Computed values

formula  symmetry  system  functional  remark  result  lab value
CaTiO3  P4mm  -  HSEsol  -  computed minimum direct energy gap 4.363 eV  CaTiO3 (orthorhombic perovskite, Pnma): smallest direct gap 3.5 eV (Gamma-Gamma, approximate)
NaMgAs  P4/nmm  -  optB86b-vdW  -  volume per atom 22.9 Å³ per atom  volume 23.26 Å³/atom (diffraction)
Ge2Sc2S2Te3  Cm  at 1.5 GPa  WC  -  hole effective mass (harmonic mean over directions) 0.365 m_e  -
SnCd3Se2Te2  P4mm  -  rev-vdW-DF2  -  unit-cell edge length a 4.225 Å; unit cell dimension c 11.93 Å; density ρ 6.778 g/cm3; avg. NN distance rNN 2.888 Å; distance from selenium to the closest atom in its first coordination shell 2.827 Å; maximum first-shell Se–neighbour separation r_max 2.988 Å  -
GeSi4C4Sn  Imm2  +2% biaxial strain in the (001) plane  DFT-PBE  -  unit-cell edge length a 3.185 Å; b-axis length 18.40 Å; unit cell dimension c 4.593 Å; density ρ 4.340 g/cm3; avg. NN distance rNN 2.010 Å; distance from carbon to the closest atom in its first coordination shell 1.888 Å  -
Y2InGaO6  P-6m2  -2% uniaxial strain along [1-100]  WC  -  computed minimum direct energy gap 2.546 eV  -
MgCd2MnS4  Pm  -  DFT-PBEsol  -  distance from cadmium to the closest atom in its first coordination shell 2.506 Å; maximum first-shell Cd–neighbour separation r_max 2.525 Å  -
In6AsSb5  P-4m2  -  DFT-PBEsol  doubtful: it includes the strain energy of another functional's geometry  formation energy -0.08 eV atom⁻¹  -
Mg2SSe  P4/mmm  -  DFT-r2SCAN  -  hole effective mass (harmonic mean over directions) 0.458 m_e  -
ordered AlP0.5As0.5  P-4m2  ε_[110] = +1%, uniaxial  DFT-PBEsol  -  volume per atom 21.7 Å³ per atom  -
ordered Sn0.3Ge0.7  R3m  (0001) biaxial strain, ε = +2.25%  DFT-PBE  -  out-of-plane strain normal to (0001) -1.034 %  -
1T-PtSe2  -  -  DFT (LDA)  without LO-TO splitting  highest phonon wavenumber at q = 0 (without LO–TO splitting) 219 cm^-1  -
PtAs2  P-3m1  P31m symmetry prior to optimization  PBE+D3(BJ)  -  density ρ 10.58 g/cm3; avg. NN distance rNN 2.531 Å; unit-cell edge length a 3.573 Å; unit cell dimension c 4.898 Å; shortest Pt–X distance (X any atom) 2.531 Å  PtAs2 (pyrite, Pa-3): density 10.778 g/cm³ (298 K, X-ray diffraction)
ordered GaP0.5As0.5  Pm  (010) biaxial strain, ε = +2.4%  DFT (LDA)  -  electron effective mass 0.05 m_e  -
HfSi  Cmcm  -  DFT-PBE  -  density ρ 8.536 g/cm3; avg. NN distance rNN 2.723 Å; unit-cell edge length a 3.736 Å; b-axis length 6.465 Å; unit cell dimension c 6.655 Å; mean distance d_avg of the 6 nearest atoms from the Hf site 2.723 Å  HfSi (FeB type, Pnma): density 10.27 g/cm³
Hg2PCl  R3m  -  MACE-MPA-0 (machine-learned potential)  -  volume per atom 29.3 Å³ per atom  -